With HSE12s, we obtain for copper dialuminide (CuAl$_2$) in Cmcm, orthorhombic a calculated E$_g$ of 0.00 eV. In experiments on CuAl2 (CuAl2 type, I4/mcm), the band gap is 0 eV (a metal, no gap).
With HSE06, we obtain for In$_3$AlAs$_3$Sb in Pmm2, orthorhombic (at 0.5 GPa) a calculated E$_g$ of 0.53 eV.
With HSE06+D3(BJ), we obtain for lanthanum oxyiodide (LaOI) in P4/nmm, tetragonal a calculated E$_g$ of 4.63 eV. In the lab, it shows an optical gap of 4.82 eV (powder, diffuse reflectance edge).
With HSE06, we obtain for Cs2CoClF5 in I4mm (remark: doubtful: the cells may be in different spin or electronic states, so their differences needn't come from the stated change) a calculated E$_g$ of 2.95 eV.
With SCAN0, we obtain for CsNa2Sb in R3m a calculated E$_g$ of 1.34 eV.
Calculations on TlHCl$_2$ in R-3m, rhombohedral with DD-r²SCANH+SOC yield a calculated E$_g$ of 6.10 eV.
With HSE06, we obtain for Be$_2$Zn$_3$S$_4$Se in I-4m2, tetragonal (under +2.4% shear between [100] and [001]) a calculated E$_g$ of 3.85 eV.
With HSE06, we obtain for Hf$_3$TaCN$_3$ in P3m1, trigonal a calculated E$_g$ of 0.00 eV.
With HSE06, we obtain for Ti$_6$Al$_2$C in P-62m, hexagonal (using the Ti$_6$Ga$_2$C cell parameters) a calculated E$_g$ of 0.00 eV.
With PBEsol, we obtain for Cu$_4$SnSiS$_6$ in Cm, monoclinic (-3.6% (001) biaxial strain, out-of-plane dimension fixed) a calculated E$_g$ of 0.38 eV. As measured, unstrained Cu2Sn0.5Si0.5S3 (alloy, Cc) has a band gap of 1.4 eV.
With B3PW91, we obtain for Cd2HgZnSe4 in Cm (-0.8% biaxial strain in the (001) plane) a calculated E$_g$ of 1.40 eV.
Calculations on PoCl in C2/m, monoclinic with DD-PBE0+SOC yield a calculated E$_g$ of 0.85 eV.
With WC, we obtain for CsCl-type LaCd in Pm-3m a calculated E$_g$ of 0.00 eV.
Calculations on In$_2$Ga$_3$As$_4$Sb in R3m, rhombohedral (biaxially strained by +2% in the (0001) plane) with HSE06 yield a calculated E$_g$ of 0.00 eV.
With TPSS, we obtain for platinum monosulfide (PtS) in P4$_2$/mmc, tetragonal (at 9 GPa) a calculated E$_g$ of 0.67 eV. In the lab, PtS (P42/mmc) at ambient pressure shows an optical gap of 0.8 eV (298 K).
Calculations on Li2BeSiTe4 in I-4 with r²SCAN yield a calculated E$_g$ of 1.80 eV.